Computed values

DFT-PBEsol gives Pd₂TeSeS₂ in No. 1 (P1 ordering, 56% unlike pairs) an energy relative to the P21 ordering of -0.106 meV/atom. rev-vdW-DF2 gives Sb₃TeS₂ in No. 164 an E_f of -0.2 eV atom⁻¹. DFT-PBEsol gives stannite HgCu₂GeS₄ in No. 121 (ε_biax = +2% in the (100) plane) a V/N of 20 Å^3/atom. Experiment gives unstrained HgCu2GeS4 (I-42m) a volume of 19.84 Å³/atom (diffraction). RPA@r²SCAN predicts that Nb₃WC₂N₂ in No. 156 has an E_f of -0.7 eV atom⁻¹. MGGAC predicts that alpha-quartz GeO₂ in No. 152 (ε = -3% along [0001], all other strain components zero) has an average electron effective mass of 0.42 m_0. HSE03 gives Ga₃Pt₅ in No. 55 a V/N of 15 Å^3/atom. Experimentally, Ga3Pt5 (Cmmm) has a volume of 14.74 Å³/atom (diffraction). DFT-r2SCAN predicts that Au₈Rh in No. 139 (-1.5% axial strain in the [001] direction) has a unit-cell parameter a of 8.695 Å, a c of 4.073 Å, a ρ of 18.10 g cm⁻³, a mean nearest-neighbor separation of 2.861 Å, a distance from rhodium to the closest atom in its first coordination shell of 2.864 Å and a longest center-to-vertex distance in the Rh coordination polyhedron of 2.873 Å. MS0 gives CrMo₅ in No. 12 a density of states N(E) averaged over approximately E_F ± 0.2 eV of 0.568 states/eV per atom. HSEsol gives BiSeCl in No. 11 a calculated E_g (direct) of 2.189 eV and a median optical transition energy of 4.605 eV. HSE06+D3(BJ) predicts that GaIn₂Se₂S in No. 156 ([11̄00]–[0001] shear strain: +3.6%) has a calculated E_g (direct) of 1.359 eV. r²SCAN+SOC predicts that NbCrF₆ in No. 123 (in the ferromagnetic phase) has a net magnetization of 0.2 Bohr magnetons per atom. DFT-PBEsol gives LiFe2B2 in I4/mmm a K_0 of 185 GPa. DFT-HSE06 gives Y4PdPtN4 in Cmmm a calculated bandgap of 0.0 eV. DFT (LDA) predicts that C8H7NO2 in P21 (at 0.5 GPa) has a calculated bandgap of 2.5 eV. Stillinger-Weber (force field) predicts that Hg₅ZnS₂Te₄ in No. 156 has a lowest optical-branch frequency at the BZ center (negative for an imaginary mode) of 20.10 1/cm. rVV10 predicts that Sc₂Se₂Te in No. 160 has an E_f of -1.5 eV atom⁻¹. DFT-HSE06 predicts that SnAg₂MgSe₄ in No. 121 (ε_biax = +1.5% in the (110) plane) has a calculated bandgap of 1.0 eV. WC gives HfZrNiCo in F-43m (on the lattice of HfZrRuCo) a net magnetization of 0.1 Bohr magnetons per atom. DFT-HSE06 gives YI3 in P63/m (on the lattice of NpI3) a calculated bandgap of 3.1 eV. DFT-r2SCAN gives MnCdSSe in No. 25 (in the ferromagnetic phase) (remark: doubtful: it includes the strain energy of another functional's geometry) an E_f of -0.9 eV atom⁻¹. DFT-PBEsol predicts that V₂Sr₃O₈ in No. 5 (ε_biax = -0.8% in the (001) plane) (remark: doubtful) has an average electron effective mass of 2.03 m_0. DFT (LDA) gives MgIn2Se4 in P-42m a Hill-averaged shear modulus G_H of 17.70 GPa, a polycrystalline Young's modulus (Hill) of 46.15 GPa, a C11 of 55.29 GPa, a C12 of 37.49 GPa and a C13 of 30.61 GPa. DFT (LDA) predicts that rock-salt InP has a V/N of 20 Å^3/atom. In experiments on InP (F-43m), the volume is 25.03 Å³/atom (diffraction). PET-MAD-S 1.6 (machine-learned potential) gives TaNb5P6 in Amm2 (-3% biaxial strain in the (100) plane, other dimensions held) an E_strained − E_unstrained of 34.05 meV/atom and a direction-averaged in-plane stress σ_ip (positive for tension) of -12.10 GPa. PET-OMat-S (machine-learned potential) gives Co₁₀Cu₂MoW₃ in No. 123 an E_f of 0.0 eV atom⁻¹. rev-vdW-DF2 predicts that MnC₂N₂S₂ in No. 12 (↑↑ spin arrangement) has a unit-cell parameter a of 10.63 Å, a b-axis length of 3.869 Å, a c of 6.059 Å, a ρ of 2.327 g cm⁻³ and a mean nearest-neighbor separation of 1.430 Å. When MnC2N2S2 (C2/m) is measured, a = 10.837, b = 3.882, c = 6.218 Å (1.5 K, neutron powder diffraction, on the paper's own axes). HSE06+D3(BJ) predicts that C16H12N2O8PtS4 in P-1 (at 8 GPa) has a calculated E_g (direct) of 2.026 eV. DFT-PBEsol predicts that hexagonal ZrO in No. 189 (at 5 GPa) has a V/N of 12 Å^3/atom. Measurements on ZrO (Fm-3m) at ambient pressure find a volume of 12.33 Å³/atom (diffraction). DFT-HSE06 gives InNiPtMg in No. 216 a density of states N(E) averaged over approximately E_F ± 0.2 eV of 0.365 states/eV per atom and an avg. Fermi velocity v_F of 9.497 10⁵ m/s. DFT-r2SCAN predicts that YCa₃ in No. 65 (at 2 GPa) has a unit-cell parameter a of 4.049 Å, a b-axis length of 5.920 Å, a c of 12.20 Å, a ρ of 2.375 g cm⁻³, a mean nearest-neighbor separation of 3.576 Å and a distance from calcium to the closest atom in its first coordination shell of 3.572 Å. TM gives SnAu₃ in No. 225 an E_f of -0.1 eV atom⁻¹. DFT-PBEsol gives GaNi₂Co₂Sb in No. 187 a density of states N(E) averaged over approximately E_F ± 0.2 eV of 0.930 states/eV per atom.